First-principles data

When LaNbO4 (C2/c) is measured, the volume is 13.85 Å³/atom (diffraction). SevenNet-l3i5 (machine-learned potential) gives lanthanum niobate in #65 a volume per atom of 15 Å³/atom.

PET-OMat-S+D3(BJ) (machine-learned potential) predicts that SnPtS$_{4}$ in #10 (at 4 GPa) has a volume per atom of 18 Å³/atom.

DFT-PBE gives ordered Sn$_{0.25}$Ge$_{0.25}$Si$_{0.5}$O$_{2}$ in #6 (+2% biaxial strain in the (010) plane) a volume per atom of 10 Å³/atom.

DFT-PBEsol gives PtNi$_{4}$CuAl$_{6}$ in #6 (+1% uniaxial strain along [010]) a volume per atom of 12 Å³/atom.

In the lab, In2S3 (R-3c) shows a volume of 21.83 Å³/atom (diffraction). DFT (r2SCAN) predicts that indium(III) sulfide in #148 has a volume per atom of 23 Å³/atom.

Experiment gives SiC (24-layer polytype, R3m) a volume of 10.37 Å³/atom (diffraction). AM05 predicts that SiC in Cm has a volume per atom of 11 Å³/atom.

MACE-MPA-0+D3(BJ) (machine-learned potential) gives Ga$_{3}$As$_{2}$Sb in #44 a volume per atom of 25 Å³/atom.

DFT-PBEsol gives PbSi$_{5}$Ge$_{6}$ in #5 a volume per atom of 23 Å³/atom.

DFT-PBEsol predicts that WSiC$_{2}$ in #156 (-0.5% uniaxial strain along [11-20]) has a volume per atom of 11 Å³/atom.

When NiGe (Pnma) is measured, the volume is 13.40 Å³/atom (diffraction). DFT-PBEsol predicts that orthorhombic nickel germanide has a volume per atom of 13 Å³/atom.

DFT-PBEsol predicts that ordered Sn$_{0.5}$Ge$_{0.25}$Si$_{0.25}$O$_{2}$ in #65 (+0.75% uniaxial strain along [010]) has a volume per atom of 10 Å³/atom.

EAM (force field) gives Fe$_{2}$CoPt$_{5}$Ni$_{2}$ in #99 (+0.5% biaxial strain in the (100) plane) a volume per atom of 13 Å³/atom.

In experiments on Si (Fd-3m), the volume is 20.02 Å³/atom (298 K, diffraction). optB88-vdW predicts that silicon in #63 has a volume per atom of 17 Å³/atom.

DFT-PBEsol gives Na2Zn2SiSe in P4mm (+1.5% biaxial strain in the (001) plane) a volume per atom of 21 Å³/atom.

As measured, Se (P21/c) has a volume of 30.13 Å³/atom (diffraction). DFT-PBE predicts that selenium in #12 has a volume per atom of 23 Å³/atom.

DFT-PBE gives BaSnZr$_{2}$O$_{6}$ in #25 a volume per atom of 15 Å³/atom.

DFT (r2SCAN) predicts that LaScB$_{2}$O$_{6}$ in #148 (-0.75% uniaxial strain along [11-20]) has a volume per atom of 12 Å³/atom.

rSCAN predicts that Li$_{5}$TaO$_{5}$ in #12 has a volume per atom of 10 Å³/atom.

Measurements on KCl (Fm-3m) find a volume of 30.94 Å³/atom (diffraction). DFT-PBEsol predicts that rock-salt potassium chloride has a volume per atom of 30 Å³/atom.

When unstrained C (Fd-3m) is measured, the volume is 5.67 Å³/atom (diffraction). CHGNet 0.3.0+D3(BJ) (machine-learned potential) predicts that carbon in #227 (+3% biaxial strain in the (001) plane) has a volume per atom of 6 Å³/atom.

DFT (r2SCAN) predicts that BaSr2Ti3O9 in P-3m1 (+0.75% biaxial strain in the (0001) plane) has a volume per atom of 12 Å³/atom.

DFT (r2SCAN) predicts that Hf$_{3}$Nb$_{3}$C$_{4}$ in #156 (at 2.5 GPa) has a volume per atom of 14 Å³/atom.

DFT-PBEsol predicts that InBNAs in R3m has a volume per atom of 15 Å³/atom.

PET-OMat-S (machine-learned potential) predicts that CsRbSnI6 in F-43m (+0.75% biaxial strain in the (111) plane) has a volume per atom of 48 Å³/atom.

PBE+D3(BJ) gives In3GaTe2Se2 in P3m1 (+2% biaxial strain in the (0001) plane) a volume per atom of 32 Å³/atom.

DFT-PBEsol gives Li2Co3BiO8 in R-3m a volume per atom of 10 Å³/atom.

DFT (LDA) gives ruthenium monosilicide in #216 a volume per atom of 18 Å³/atom.

In experiments on LiNbO2 (P63/mmc), the volume is 9.66 Å³/atom (diffraction). WC gives lithium niobite (LiNbO$_{2}$) a volume per atom of 10 Å³/atom.

DFT (r2SCAN) gives ordered Zr$_{0.5}$Ti$_{0.5}$Nb$_{2}$N$_{3}$ in #5 (+0.8% biaxial strain in the (001) plane) a volume per atom of 11 Å³/atom.

In the lab, GaP (F-43m) shows a volume of 20.24 Å³/atom (diffraction). DFT-PBEsol predicts that zinc-blende gallium(III) phosphide in #216 has a volume per atom of 20 Å³/atom.

PET-OMat-S (machine-learned potential) predicts that Sn2S3Se in Ima2 has a volume per atom of 25 Å³/atom.

r²SCAN+D3(BJ) predicts that Sc$_{2}$AlB$_{3}$N$_{6}$ in #156 has a volume per atom of 11 Å³/atom.